Ca2LaAl9 [R-3m]; r²SCAN; ε″ (interband, 0.5 eV): 117; ε″ (interband, 0.75 eV): 75; ε″ (interband, 1 eV): 59; ε″ (interband, 1.25 eV): 46; ε″ (interband, 1.5 eV): 40; ε″ (interband, 2 eV): 24
HfFeIrAl [F-43m], Mössbauer hyperfine parameters of 57Fe; r²SCAN; iron isomer shift referenced to α-Fe foil: 0.34 mm/s; Mössbauer quadrupole splitting of iron: 0.00 mm/s
SrYAgS3 [Pnma]; r²SCAN shifted to the HSE06 gap; RI at 589 nm (along a): 2.52; index of refraction along b at a wavelength of 589 nm: 2.55; refractive index nc at 589 nm: 2.55
Y2MgS3 [I4/mmm]; HSE06; calculated bandgap: 0.0 eV
C2H8CdCl2N4S2 [Pmn21]; r²SCAN+rVV10; calculated bandgap: 3.9 eV
Ti2Nb3Si4 [P21/c]; r²SCAN; atomic volume: 16 Å3/atom
InNb(PO4)2(SO4) [Cc]; r²SCAN; electric field gradient Vzz at In: 11.3 ×10²¹ V/m²; η of the EFG at In: 0.16; In NQCC (absolute value): 210 MHz; maximum indium nuclear quadrupole resonance (NQR) frequency: 35.0 MHz; electric field gradient Vzz at Nb: -8.00 ×10²¹ V/m²; η of the EFG at Nb: 0.49
BaPaMoO6 [P-31c]; r²SCAN; E_f: -3.0 eV atom⁻¹
BiSb3Te6 [P21/m]; r²SCAN shifted to the HSE06 gap+SOC; index of refraction along b at a wavelength of 589 nm: 4.57; principal refractive index at 589 nm (27° from a): 4.84; principal refractive index at 589 nm (axis inclined 11° to c): 4.91
C10H9Cl4N3Pt [P21/m]; HSE06; calculated minimum direct band gap: 2.30 eV; calculated E_gap with SO coupling: 2.24 eV; calculated Eg^dir (with SOC): 2.37 eV
Rb2TlTaS4 [I-4]; r²SCAN+rVV10; occupation n_4p per Rb atom: 6.0; centre of gravity of the occupied Rb 4p states with respect to the top of the valence band: -10.60 eV; occupation n_6s per Tl atom: 1.9; centre of gravity of the occupied Tl 6s states with respect to the top of the valence band: -4.30 eV; occupation n_6p per Tl atom: 0.9; occupation n_5d per Ta atom: 3.6
Cu3GeBr2F6 [C2/m]; r²SCAN; total magnetic moment per atom: 0.1 μB per atom
Pd3PtSn [Pnma]; r²SCAN; R at λ = 450 nm: 57 %; R at λ = 550 nm: 63 %; R at λ = 633 nm: 65 %; R at λ = 650 nm: 65 %
PaSnS4 [C2/m]; r²SCAN+rVV10; electronic density of states N(EF) with SO coupling: 0.47 per eV per atom
CaPt3AuB [P6/mmm]; r²SCAN; G: 59.4 GPa; Young's modulus E: 159 GPa; transverse contraction ratio: 0.34; crystal density: 13.9 g/cm³; inverse volume compressibility: 162 GPa; universal anisotropy index A^U: 0.55
PdGa4Al [I4/mcm]; r²SCAN; ε″ (interband, 0.5 eV): 61; ε″ (interband, 0.75 eV): 54; ε″ (interband, 1 eV): 52; ε″ (interband, 1.25 eV): 59; ε″ (interband, 1.5 eV): 60; ε″ (interband, 2 eV): 43
FeB2O4 [P-1]; r²SCAN+U; Pugh ratio (K/G): 2.02; speed of longitudinal sound waves: 8.43 km s⁻¹; shear wave velocity: 4.61 km s⁻¹; mean acoustic wave velocity: 5.14 km s⁻¹; T_Debye: 761 K; glass limit of κ_lat: 2.4 W m⁻¹ K⁻¹
VCo7 [P-6m2]; r²SCAN; ⟨q_Bader⟩(V): 1.05 e; ⟨q_Bader⟩(Co): -0.15 e
Rb2Ag2F7 [P-1]; r²SCAN; hole mass along an axis tilted 8° from [01−1]: 32 mₑ
Ta2NbRh9 [P4/mmm]; r²SCAN; volume-normalized absorption cross section of a small nanosphere in water (400–700 nm): 6.2 μm²/μm³; volume-normalized absorption cross section of a small nanosphere in water (700–1350 nm): 3.2 μm²/μm³
LaAg7Zn5 [Imm2]; r²SCAN; plasma energy ħω_p: 5.00 eV; rms band velocity at the Fermi level: 6.98 ×10⁵ m/s; ρλ: 14.6 ×10⁻¹⁶ Ω m²; lowest plasma frequency ωp: 4.83 eV; ħω_p (max): 5.26 eV; product of bulk resistivity and mean free path (ρ0λ) along the optimal axis: 12.9 ×10⁻¹⁶ Ω m²
white tin (Sn); HSE06; calculated bandgap: 0.0 eV; vs expt.: band gap 0 eV (a metal, no gap)
ScBC [P63/mmc]; r²SCAN; calculated bandgap: 0.0 eV
Ca3YMg4 [P4/mmm]; r²SCAN; total magnetic moment per atom: 0.0 μB per atom
Hf3Zr2In [Cmmm]; r²SCAN; electric field gradient Vzz at Zr: 1.30 ×10²¹ V/m²; η of the EFG at Zr: 0.14; Zr NQCC (absolute value): 5.52 MHz; maximum zirconium nuclear quadrupole resonance (NQR) frequency: 1.65 MHz; electric field gradient Vzz at In: 4.63 ×10²¹ V/m²; η of the EFG at In: 0.17
TiNi4Ir [C2/m]; r²SCAN; E_f: -0.3 eV atom⁻¹
K3LiCu2F9 [P-3m1]; HSE06; calculated bandgap: 1.0 eV
K4SnBr6 [R-3c]; r²SCAN+rVV10; occupation n_3p per K atom: 6.0; centre of gravity of the occupied K 3p states with respect to the top of the valence band: -13.19 eV; occupation n_5s per Sn atom: 1.9; centre of gravity of the occupied Sn 5s states with respect to the top of the valence band: -4.89 eV; occupation n_5p per Sn atom: 1.5; occupation n_4p per Br atom: 5.6
K2PbHfTe4 [P2/m]; r²SCAN+rVV10; atomic volume: 34 Å3/atom
Mg2NiIn2 [Ibam]; r²SCAN; ε″ (interband, 0.5 eV): 114; ε″ (interband, 0.75 eV): 64; ε″ (interband, 1 eV): 39; ε″ (interband, 1.25 eV): 26; ε″ (interband, 1.5 eV): 19; ε″ (interband, 2 eV): 17
MoSbOF9 [P21/c]; r²SCAN+rVV10; calculated minimum direct band gap: 4.15 eV; calculated E_gap with SO coupling: 4.14 eV
Ca2Cu3Al2 [C2/m]; r²SCAN; occupation n_3d per Cu atom: 9.8; Cu 3d-band center vs. EF (occupied states): -3.29 eV; occupation n_3p per Al atom: 3.1; Al 3p-band center vs. EF (occupied states): -2.51 eV